Calculated properties

| Compound | Symmetry | Theory | Static dielectric constant | measured |
|---|---|---|---|---|
| dysprosium gallium garnet (Dy3Ga5O12) | - | HSEsol | 12 | static permittivity 12.36 (two-terminal capacitance at 1 MHz) |
| orthorhombic MgTe2O5 | #60 | PBE+D3 | 16 | static permittivity 10.5 (ceramic, at 5.3 GHz) |
| rock-salt potassium bromide | - | PBE0 | 5 | static permittivity 4.52 (4.2 K) |
| magnesium aluminate spinel | #227 | r2SCAN | 8 | static permittivity 8.18 (spinel) |